Simulation summary

- B2NP in P3m1, +0.5% axial strain in the [1-100] direction: MACE-MPA-0 (machine-learned potential) strain energy 0.143 meV/atom, uniaxial normal stress (compression negative) 1.021 GPa
- LiC in Immm, biaxial ε_∥ = +1.5%, (001) plane: DFT-PBEsol lowest q = 0 optical phonon frequency ν_opt (minus sign if imaginary) 297.5 1/cm
- isoferroplatinum (Pt3Fe): WC (remark: not the ground state) DOS within ~0.2 eV of E_F 1.084 states/eV per atom, Fermi velocity averaged over the Fermi surface 3.060 10⁵ m/s, spin polarisation near the Fermi level -35.22 %, maximum local spin moment 3.273 μ_B [expt.: ordered moment 3.3 μB (Cu3Au type, for Fe, atomically ordered, neutron diffraction)]
- Sn2SSe in R-3m, lattice parameters set to Ge2SSe values: DFT-r2SCAN average nearest-neighbor distance ⟨d_NN⟩ 2.730 Å, average distance from the Sn site to its 6 nearest neighbors 2.752 Å
- PbSi5Ge6 in P3m1, +1% axial strain in the [0001] direction: DFT-PBE atomic volume 23.7 A^3/atom
- SrLaInO4 in I4mm: SevenNet-0 (machine-learned potential) lowest q = 0 optical phonon frequency ν_opt (minus sign if imaginary) -103.7 1/cm
- PtZnSi2 in P-3m1: SevenNet-0 (machine-learned potential) atomic volume 17.0 A^3/atom
- lead zirconate titanate 50/50 in Pmm2: DFT-r2SCAN atomic volume 13.8 A^3/atom
- cubic cesium tribromogermanate in Pm-3m: DFT-PBEsol (remark: without LO-TO splitting) maximum zone-center phonon frequency (no LO-TO splitting) 82 1/cm [expt.: CsGeBr3 (R3m): highest zone-centre phonon 160 cm⁻¹ (powder, unpolarised Raman)]
- Cu2ZnSnSe4 in I-42m, -1.2% biaxial strain in the (001) plane: DFT-r2SCAN strain component in the direction normal to (001) 1.480 %
- chalcopyrite magnesium silicon arsenide: DFT-PBE calculated energy gap 1.26 eV [expt.: band gap 1.83 eV]
- Zr2PtNi in P4/mmm: PBEsol+SOC DOS within ~0.2 eV of E_F 1.109 states/eV per atom, Fermi velocity averaged over the Fermi surface 3.904 10⁵ m/s
- tetragonal lanthanum oxide fluoride in P4/nmm: DFT-PBE ρ_calc 5.905 g cm⁻³, average nearest-neighbor distance ⟨d_NN⟩ 2.385 Å, a-axis length 4.032 Å, c lattice constant 6.015 Å, average distance from the F site to its 18 nearest neighbors 3.297 Å [expt.: a = 4.08, c = 5.798 Å (298 K, powder XRD); LaOF (phase not stated): density 6.02 g/cm³]
- BaSr2Sn3O9 in P4/mmm, biaxial ε_∥ = +1.6%, (001) plane: HSE06@PBE calculated minimum vertical band gap 3.316 eV
- Al2ScInN4 in P2/m, +2.4% axial strain in the [001] direction: SCAN atomic volume 10.2 A^3/atom
- HfZrN in Cmmm: DFT-PBEsol density of states at the Fermi level 0.471 states/eV per atom